Calculated properties

| crystal | symmetry | system | functional | remark | result | measured |
|---|---|---|---|---|---|---|
| rock-salt NaCl | - | (001) slab, d<sub>slab</sub> = 8.4 Å | PBE0@PBE | - | calculated smallest direct gap 7.117 eV | bulk NaCl (rock-salt, Fm-3m): band gap 8.5 eV (approximate) |
| Cs6InAs3 | P21/m | - | DFT (PBE) | - | mean distance from Cs to its 11 nearest neighbours 4.012 Å | - |
| Ni<sub>2</sub>CoFe | No. 99 | - | DFT (PBEsol) | - | lattice constant a 2.452 Å; lattice constant c 7.046 Å; density 9.101 g/cm³; mean distance to the nearest neighbour 2.439 Å; shortest distance between two atoms 2.427 Å | - |
| Sn<sub>2</sub>Ge<sub>3</sub>SiN<sub>8</sub> | No. 5 | neutral Si antisite on the Ge site (site 2 of 2), supercell of 28 atoms | DFT (PBE) | - | mean outward shift of the defect site's first shell of neighbours -0.101 Å; largest shift of a host atom 0.116 Å | - |
| VHfO<sub>4</sub> | No. 4 | neutral vacancy on the O sublattice (site 4 of 4), supercell of 24 atoms | DFT (PBEsol) | - | calculated widest gap near the Fermi level 1.661 eV; calculated gap between filled and empty levels 0.000 eV | - |
| Al<sub>8</sub>Cu<sub>2</sub>RuCo | No. 139 | - | DFT (r2SCAN) | - | density of states within about 0.4 eV of the Fermi level 0.488 states/eV per atom | - |
| Mo4SSeTe6 | - | neutral Te vacancy (site 3 of 6) in a sheet, 24-atom cell, from the pure elements | DFT (PBE) | doubtful: it includes the strain energy of another functional's geometry | defect formation energy 1.31 eV | - |
| β-MnB | - | (001) slab, d<sub>slab</sub> = 8.1 Å | DFT (PBE) | - | work function 4.80 eV | - |
| AlTi<sub>2</sub>N MAX phase | - | - | DFT (PBE) | - | density of states within about 0.4 eV of the Fermi level 0.454 states/eV per atom | - |
| Bi2Te3 | R-3m | - | DFT-LDA | - | volume 32.8 Å³/atom | volume 33.87 Å³/atom (diffraction) |
| SnSe | - | sheet | DFT-LDA | - | electron affinity 3.72 eV | - |
| L10 PdAu | P4/mmm | (110) surface, 12.0 Å film | DFT (PBEsol) | doubtful | density of states within about 0.2 eV of the Fermi level 0.730 states/eV per atom | - |
| InAlSc<sub>4</sub>N<sub>6</sub> | No. 12 | - | MACE-MPA-0 (machine-learned potential) | - | shear modulus (Hill average) 134.8 GPa; Young's modulus (Hill average) 330.4 GPa; highest zone-centre vibration of the computed cell 617.7 cm⁻¹; energy of mixing from Sc2InN3 and Sc2AlN3 in the Immm structure 4.192 meV/atom | - |
| Mo<sub>4</sub>S<sub>2</sub>Se<sub>3</sub>Te<sub>3</sub> | No. 156 | Sb-on-Te substitution (site 1 of 3), 1/9 substitution | rev-vdW-DF2 | - | calculated widest gap near the Fermi level 0.219 eV; calculated gap between filled and empty levels 0.000 eV | - |
| YNi2Si2 | I4/mmm | Ag substituting for Ni, 1 in 10 | AM05 | doubtful: it includes the strain energy of another functional's geometry | substitution energy 1.53 eV | - |
| TaScC<sub>2</sub> | No. 166 | (11-20) slab, d<sub>slab</sub> = 9.5 Å | DFT (PBEsol) | - | density of states within about 0.2 eV of the Fermi level 0.293 states/eV per atom | - |
| SnSeTe | No. 156 | ultrathin sheet, 1-layer-thick film | PBE+D3(BJ) | - | density of states within about 0.2 eV of the Fermi level 0.404 states/eV per atom | - |
| chalcopyrite MgSiP2 | I-42d | (110) surface, 8.1 Å film | DFT-LDA | - | ionization energy 5.60 eV | - |
| SnSSe | Imma | (110) surface, 8.0 Å film | HSE06@PBE | - | calculated smallest direct gap 1.505 eV | - |
| TiHf<sub>2</sub>C<sub>3</sub> | No. 164 | N-on-C substitution (next to 3 Hf and 3 Ti), 1/12 substitution | PW91 | - | density of states within about 0.4 eV of the Fermi level 0.170 states/eV per atom | - |
| GaIn<sub>3</sub>Se<sub>3</sub>S | No. 156 | neutral Se antisite on the S site, supercell of 32 atoms | PBE+D3(BJ) | - | mean outward shift of the defect site's first shell of neighbours 0.031 Å; largest shift of a host atom 0.040 Å | - |
| tetragonal Ni<sub>2</sub>BaP<sub>4</sub> | - | neutral vacancy on the Ba sublattice, 28-atom supercell, referenced to the pure elements | DFT (PBE) | doubtful: it includes the strain energy of another functional's geometry | defect formation energy 3.88 eV | - |
| MoTiC<sub>2</sub> | No. 166 | - | DFT (PBEsol) | - | density of states within about 0.2 eV of the Fermi level 0.330 states/eV per atom; mean Fermi velocity 5.298 10⁵ m/s | - |
| In2AlGa2As5 | P1 | - | PET-MAD-S 1.6 (machine-learned potential) | - | bulk modulus 61 GPa | - |
| ordered WTe<sub>1.5</sub>S<sub>0.5</sub> | - | ultrathin sheet | DFT (r2SCAN) | - | calculated band gap 1.34 eV | - |
| Ge<sub>4</sub>Si<sub>3</sub>C | No. 156 | (11-20) slab, d<sub>slab</sub> = 9.5 Å | DFT (PBE) | - | mean distance to the nearest neighbour 2.237 Å; distance between the film's outermost nuclei 8.555 Å; shortest distance between two atoms 1.883 Å | - |
| ordered Si<sub>0.5</sub>Ge<sub>0.25</sub>Sn<sub>0.25</sub> | No. 25 | neutral vacancy on the Ge sublattice, supercell of 32 atoms | DFT-LDA | - | calculated gap between filled and empty levels 0.000 eV | - |
| PtSeS | P3m1 | - | rev-vdW-DF2 | - | density of states within about 0.4 eV of the Fermi level 0.237 states/eV per atom | - |
| Ga3PAs2 | P3m1 | Be substituting for Ga (next to 3 As and 1 P), 1 in 12 | DFT (PBEsol) | - | substitution energy 0.58 eV | - |
| MoRu | P-6m2 | (11-20) surface, 9.6 Å film | DFT-LDA | - | density of states within about 0.2 eV of the Fermi level 1.023 states/eV per atom | - |
| hcp Al | - | - | WC | - | density of states within about 0.4 eV of the Fermi level 0.407 states/eV per atom | - |
| cubic double perovskite TaYBa<sub>2</sub>O<sub>6</sub> | - | Sn-on-Ta substitution, 1/4 substitution | DFT (PBE) | - | calculated widest gap near the Fermi level 3.493 eV; calculated gap between filled and empty levels 0.000 eV | undoped TaYBa2O6 (Fm-3m): band gap 4.6 eV (powder, diffuse reflectance) |